Calculated properties

At the r2SCAN+rVV10 level, monoclinic CsBaGaSnTe<sub>4</sub> (space group P2<sub>1</sub>/c) shows a density of 5.14 g/cm³, an energy above competing phases of 79 meV/atom and a cohesive energy of 3.41 eV/atom.
According to DFT (r2SCAN), orthorhombic Rb<sub>2</sub>CuNbTe<sub>4</sub> (space group Pca2<sub>1</sub>) has a shear modulus of 7 GPa and a Young's modulus of 17 GPa.
According to phonons at Γ and the response to a field (r2SCAN), tetragonal Ru<sub>2</sub>ZnGa<sub>4</sub>Ge (space group P4<sub>2</sub>/m) (temperature: 600, bands: hse06, carriers: holes, doping: 19) has a static permittivity, as AMSET was given it of 36.1 and a polar phonon's effective energy of 27 meV.
According to DFT (r2SCAN), orthorhombic Rb<sub>2</sub>PbO<sub>3</sub> (space group Cmc2<sub>1</sub>) has a density of 5.76 g/cm³, an energy above competing phases of -43 meV/atom and a cohesive energy of 3.47 eV/atom. Experiment gives Rb2PbO3 (Pnma) a density of 5.84 g/cm³ (single crystal, X-ray density, X-ray diffraction).
According to DFT (r2SCAN), the (113) surface of Bi4Ti3O12 (space group Aea2) has a surface energy of 0.93 J/m².
At the r2SCAN+rVV10 level, orthorhombic Cs<sub>3</sub>AsTe<sub>4</sub> (space group Pnma) shows a formation energy of -0.82 eV per atom.
At the rev-vdW-DF2 level, orthorhombic AuGe<sub>2</sub> (space group Pbca) shows a density of 9.50 g/cm³, an energy above competing phases of 37 meV/atom and a states at Fermi level of 0.37 per eV per atom.
According to DFT (r2SCAN), orthorhombic Ta<sub>3</sub>B<sub>2</sub> (space group Cmmm) has a magnetic moment of 0.00 μB per atom.
At the r2SCAN+U level, BaMnO3 (space group P63cm) shows a bulk modulus of 75 GPa.
According to hybrid DFT (HSE06), Cs3KHf2O6 (space group Ama2) (temperature: 300) has a lattice thermal conductivity along c at 300 K by the Boltzmann equation in HSE06 of 0.53 W/(m K).
According to Boltzmann equation in PET-MAD, on a structure that the potential relaxed and DFT didn't, hexagonal InGaO<sub>3</sub> (space group P6<sub>3</sub>/mmc) (temperature: 300) has a mean lattice thermal conductivity at 300 K by the Boltzmann equation in a learned potential of 22.57 W/(m K), a lattice thermal conductivity in its best direction at 300 K by the Boltzmann equation in a learned potential of 24.62 W/(m K), a lattice thermal conductivity in its worst direction at 300 K by the Boltzmann equation in a learned potential of 18.47 W/(m K), a ratio of the best direction's lattice thermal conductivity to the worst's at 300 K by the Boltzmann equation in a learned potential of 1.33, a mean lattice thermal conductivity with one isotope of each element at 300 K by the Boltzmann equation in a learned potential of 22.70 W/(m K) and a mean width of the phonons, as a share of their frequency, at 300 K by the Boltzmann equation in a learned potential of 1.52 %.
At the DFT (r2SCAN) level, cubic magnesium indium sulfide (space group Fd-3m) shows a magnetic moment of 0.00 μB per atom.
According to r2SCAN+U, KHf2V3O12 (space group R-3c) has a shear modulus of 38 GPa and a Young's modulus of 101 GPa.
According to DFT-PBEsol, NaAlSn5 (space group P1) (temperature: 300) has a lattice thermal conductivity in its best direction at 300 K by the Boltzmann equation in PBEsol of 1.01 W/(m K), a mean lattice thermal conductivity with one isotope of each element at 300 K by the Boltzmann equation in PBEsol of 0.87 W/(m K), a share of the heat-carrying phonons' scattering that is by four-phonon collisions at 300 K by the Boltzmann equation in PBEsol of 23.4 %, a free path beyond which half of the heat is carried at 300 K by the Boltzmann equation in PBEsol of 58.2 nm, a lattice thermal conductivity along a at 300 K by the Boltzmann equation in PBEsol of 0.82 W/(m K) and a lattice thermal conductivity along b at 300 K by the Boltzmann equation in PBEsol of 0.95 W/(m K).
According to hybrid DFT (HSE06), tetragonal silver(I,III) oxide (space group P4<sub>2</sub>/mmc) has a volume of 14.6 Å³ per atom. Experiment gives AgO (C2/c) a volume of 13.31 Å³/atom (diffraction).
According to Boltzmann equation in PET-MAD, on a structure that the potential relaxed and DFT didn't, HgZnAs4 (space group P41) (temperature: 300) has a mean lattice thermal conductivity at 300 K by the Boltzmann equation in a learned potential of 2.16 W/(m K), a lattice thermal conductivity in its best direction at 300 K by the Boltzmann equation in a learned potential of 2.20 W/(m K), a lattice thermal conductivity in its worst direction at 300 K by the Boltzmann equation in a learned potential of 2.15 W/(m K), a ratio of the best direction's lattice thermal conductivity to the worst's at 300 K by the Boltzmann equation in a learned potential of 1.03, a mean lattice thermal conductivity with one isotope of each element at 300 K by the Boltzmann equation in a learned potential of 2.17 W/(m K) and a mean width of the phonons, as a share of their frequency, at 300 K by the Boltzmann equation in a learned potential of 1.91 %.
At the r2SCAN, for the best-conducting or the mean polarisation level, rhombohedral Na<sub>5</sub>Cr<sub>3</sub>O<sub>6</sub> (space group R-3m) (wavelength: 633, thickness: 10) shows an energy of the lowest plasmon for the best-conducting or the mean polarisation of 1.96 eV and a photon energy at which transitions between bands give an ε2 of 1 for the best-conducting or the mean polarisation of 0.58 eV.
At the r2SCANh level, monoclinic Cs<sub>7</sub>Li<sub>4</sub>TlTa<sub>4</sub>O<sub>16</sub> (space group Pm) shows a computed band gap of 5.10 eV.
At the an optimally tuned hybrid with spin-orbit coupling level, monoclinic AgCuSb<sub>2</sub>Se<sub>4</sub> (space group P2<sub>1</sub>/m) shows a computed band gap of 1.16 eV.
At the DFT (r2SCAN) level, Ga2IrNb3O12 (space group P21/c) shows a formation energy of -2.31 eV per atom.
According to r2SCAN+rVV10, orthorhombic Rb<sub>7</sub>NbBi<sub>2</sub>Sb<sub>2</sub> (space group Pmn2<sub>1</sub>) has a density of 4.41 g/cm³, an energy above competing phases of 30 meV/atom and a cohesive energy of 2.41 eV/atom.
At the DFT (r2SCAN) level, trigonal Hf<sub>4</sub>V<sub>3</sub>C<sub>3</sub>Cl<sub>7</sub>F (space group P3m1) shows a share of sunlight that a flat surface absorbs of 70 %, a transmittance of daylight through a film 200 nm thick of 4 %, a plasmonic quality −ε1/ε2 at 555 nm of 0.00 and a reflectance at 555 nm of 19 %.
According to r2SCAN+rVV10, cubic Ag<sub>3</sub>CuI<sub>4</sub> (space group P-43m) has a magnetic moment of 0.00 μB per atom.
According to r2SCAN+U, murdochite (PbCu<sub>6</sub>O<sub>8</sub>) (temperature: 300, grain: 50) has a share of the heat-carrying phonons' scattering that is by four-phonon collisions at 300 K by the Boltzmann equation in r2SCAN+U of 4.0 %, a free path beyond which half of the heat is carried at 300 K by the Boltzmann equation in r2SCAN+U of 116.3 nm and a share of the lattice thermal conductivity in r2SCAN+U at 300 K that is left in grains of 50 nm of 37 %.
According to r2SCAN+rVV10, the (10-17) surface of CsK8Br (space group R3m) has a surface energy of 0.14 J/m².
According to r2SCAN+rVV10, a (116) slab of tetragonal In<sub>2</sub>AlSb<sub>3</sub> (space group I-4m2) has an ionization energy of 4.88 eV.
At the DFT (r2SCAN) level, quaternary Heusler TiVCrAl shows a shear modulus of 87 GPa and a Young's modulus of 210 GPa.
According to GW (G0W0@r2SCAN), tetragonal CaAu<sub>2</sub>O<sub>4</sub> (space group I4<sub>1</sub>/a) (start: r²SCAN) has a computed band gap of 3.48 eV.
At the DFT (r2SCAN) level, orthorhombic C<sub>10</sub>H<sub>2</sub>F<sub>3</sub> (space group Amm2) shows a contrast of the reflectance between polarisations at 633 nm of 35 points, a mean ε2 of the transitions between bands from 800 to 2500 nm of 2.0, a mean absorption of a small sphere in water from 700 to 1350 nm of 25.0 μm² per μm³ and a mean absorption of a small sphere in water from 400 to 700 nm of 11.4 μm² per μm³.
At the DFT (r2SCAN) level, KSnS2Cl (space group Pnma) shows a density of 3.42 g/cm³, an energy above competing phases of 39 meV/atom and a cohesive energy of 3.41 eV/atom.
According to DFT (r2SCAN), trigonal Fe<sub>3</sub>Co<sub>2</sub>Al (space group P-3m1) has a formation energy of -0.25 eV per atom.
At the Boltzmann equation in r2SCAN+rVV10 level, tetragonal ordered Mg<sub>0.2</sub>Cd<sub>0.8</sub>Te (space group I-4m2) shows a ratio of the best direction's lattice thermal conductivity to the worst's at 300 K by the Boltzmann equation in r2SCAN of 1.25, a lattice thermal conductivity in its worst direction at 300 K by the Boltzmann equation in r2SCAN of 3.02 W/(m K), a mean width of the phonons, as a share of their frequency, in r2SCAN with dispersion forces at 300 K of 2.2 % and a mean lattice thermal conductivity at 300 K by the Boltzmann equation in r2SCAN of 3.52 W/(m K).